First-principles data

Crystal; Symmetry; experimental value; Theory; Remark; Result
TaRu(101) on a CdZnTe2(112) [zincblende (110)] substrate; -; -; r²SCAN+rVV10; this method failed a lab check: work of separation; work of separation 1.70 J/m²
MoSe2(0001) covered by K3Sb(0001), fit 2; -; -; r²SCAN+rVV10 with HSE06 band edges; -; "valence offset (film less substrate) 0.895 eV; conduction offset (film less substrate) 0.362 eV"
NiSi2; Fm-3m; volume = 13.17 Å³/atom (diffraction); r2SCAN meta-GGA; -; volume 13.0 Å³ per atom
AlP(110) on a Si(111) substrate, fit 3; -; -; r²SCAN+rVV10; -; shortest distance across 2.29 Å